| crystal | space group | system | expt. | method | remark | result |
|---|---|---|---|---|---|---|
| trigonal MgZnO2 | P3m1 | - | - | r²SCAN | - | energy relative to the P-4m2 structure -15.44 meV/atom |
| WMoS2Se2 | P-6m2 | -2% uniaxial strain along [1-100] | WMoS2Se2 (alloy, P63/mmc): optical gap 1.74 eV (nanostructure, UV-Vis absorbance) | HSE06@PBE | - | calculated band gap 1.28 eV |
| Fe2S3 | R-3c | -1.5% uniaxial strain along [0001] | - | r²SCAN | - | energy relative to the unstrained cell 1.478 meV/atom; uniaxial stress, positive in tension -2.601 GPa |
| trigonal La2MoO6 | P-31m | - | - | WC | doubtful: it includes the strain energy of another functional's geometry | formation energy -2.65 eV/atom |
| Ga2PAs | P3m1 | +3% biaxial strain in the (0001) plane | - | r²SCAN | - | strain normal to the (0001) plane -1.172 % |
| Li4BaN2 | I41/amd | -0.5% biaxial strain in the (110) plane | - | GGA-PBEsol | - | strain normal to the (110) plane 0.492 % |
| tetragonal NaGaSe2 | I4/mcm | - | - | r²SCAN | without LO-TO splitting | highest zone-center phonon frequency 290 cm-1 |
| ε-Lu2S3 | - | uniaxially strained by +1% along [11-20] | - | SevenNet-0 (machine-learned potential) | - | energy relative to the unstrained cell 0.472 meV/atom; uniaxial stress, positive in tension 0.642 GPa |
| orthorhombic MgSO4 | Cmcm | - | density 2.93 g/cm³, a = 5.169, b = 7.868, c = 6.467 Å (4.2 K, neutron powder diffraction, on the paper's own axes) | GGA-PBEsol | - | density 2.830 g/cm³; mean distance to the nearest neighbour 1.566 Å; lattice constant a 6.416 Å; lattice constant b 7.185 Å; lattice constant c 6.127 Å; mean distance from the Mg site to its 8 nearest neighbours 2.324 Å |
| Ti2Te3S | - | nanosheet | - | LDA | - | density of states within about 0.2 eV of the Fermi level 0.649 states/eV per atom |
| monoclinic Sn5Si7 | Cm | cell parameters taken from Ge5Si7 | - | GGA-PBEsol | - | density of states within about 0.4 eV of the Fermi level 0.089 states/eV per atom |
| TaTi2VSi4 | Pmm2 | - | - | LDA | - | density of states within about 0.2 eV of the Fermi level 0.597 states/eV per atom |
| ReB2-type RuB2 | - | - | - | revPBE | - | density of states within about 0.2 eV of the Fermi level 0.337 states/eV per atom |
| rhombohedral SnSiGe2 | R3m | uniaxially strained by +1.6% along [0001] | - | GFN1-xTB (tight binding) | - | energy relative to the unstrained cell 2.042 meV/atom; uniaxial stress, positive in tension 1.488 GPa |
| trigonal Mg2GeO4 | P-3m1 | uniaxially strained by +1.6% along [11-20] | unstrained Mg2GeO4 (Fd-3m): volume 10.01 Å³/atom (diffraction) | r²SCAN | - | volume 11.0 Å³/atom |
| ZrSb2 | Fddd | -0.75% biaxial strain in the (100) plane | - | GGA-PBE | doubtful | energy relative to the unstrained cell 1.396 meV/atom |
| monoclinic In2GaAlP4 | Cm | - | - | r²SCAN | - | formation energy -0.49 eV/atom |
| Pb3Hf2NbO9 | P4/mmm | - | - | SevenNet-l3i5 (machine-learned potential) | - | lowest optical phonon at the zone centre (negative if imaginary) -91.25 cm⁻¹ |
| Ca2PbZrO6 | Fm-3m | - | - | GGA-PBE | - | formation energy -2.31 eV/atom |
| Mg3Hf2O7 | Cmc21 | - | - | r²SCAN | - | longest distance from Hf to its first shell of neighbours 2.140 Å |
| IrCuAl4 | P4/mmm | - | - | GGA-PBE | - | density 5.903 g/cm³; mean distance to the nearest neighbour 2.560 Å; lattice constant a 4.340 Å; lattice constant c 5.433 Å; mean distance from the Ir site to its 10 nearest neighbours 2.591 Å |
| rhombohedral SbFeO3 | R3m | uniaxially strained by +1.5% along [0001] | - | r2SCAN+rVV10 | - | mean electron effective mass 2.85 m_e |
| Ta3NbC4 | Cmmm | -1% uniaxial strain along [010] | - | GGA-PBE | - | longest distance from C to its first shell of neighbours 2.255 Å; mean transverse strain 0.142 % |
| tetragonal Zr2GeSiO8 | P-4m2 | (100) biaxial strain, ε = -1.5% | - | LDA | doubtful | hole mass (harmonic mean over directions) 2.518 m_e |
| monoclinic HfZrSe4 | C2/m | strained +2.25% in shear between [010] and [001] | - | PBE+D3(BJ) | without LO-TO splitting | highest zone-center phonon frequency 238 cm-1 |
| InOBr | Pmmn | +1.5% uniaxial strain along [010] | - | GW (G0W0 from PBE) | - | calculated smallest direct gap 3.644 eV |
| trigonal AuInSe2 | P3m1 | - | - | SevenNet-l3i5 (machine-learned potential) | - | elastic constant C44 3.41 GPa |
| zinc-blende SiC | - | uniaxially strained by +1% along [001] | - | MACE-MPA-0 (machine-learned potential) | - | energy relative to the unstrained cell 0.807 meV/atom; uniaxial stress, positive in tension 2.460 GPa |
| Co3Au3O8 | R32 | - | - | GGA-PBE | doubtful | lattice constant c 9.657 Å |
| hexagonal MoWTe4 | P-6m2 | - | - | HSEsol | - | calculated smallest direct gap 1.381 eV |
| MoAl3 | P4/mmm | on the lattice of CoAl3 | - | GGA-PBEsol | - | density of states within about 0.2 eV of the Fermi level 0.547 states/eV per atom; mean Fermi velocity 5.242 10⁵ m/s |
| tetragonal CaHfNi2C2 | P-4m2 | (001) biaxial strain, ε = -2% | - | AM05 | - | volume 13.6 Å³/atom |